Simulation summary

r2SCAN gives CaBi₂S₂O₂ in Cm a volume of 24.1 Å³/atom.
r2SCAN+SOC predicts that Nb3W in Fm-3m has a volume of 17.3 Å³/atom.
r2SCAN+D3(BJ) predicts that AgInTe2 in I-42d has a volume of 33.5 Å³/atom. As measured, AgInTe2 (I-42d) has a volume of 33.02 Å³/atom (diffraction).
HSE06 predicts that W3TiC4 in Amm2 has a volume of 10.3 Å³/atom.